DFT results

Zr2S3Se in Pmn21, sheet, 4L | DFT-LDA (remark: doubtful) | ionization potential (IP): 6.26 eV; vs experimental value: ZrS1.5Se0.5 (alloy, P-3m1): ionisation energy 6.74 eV ((001) face, photoemission threshold)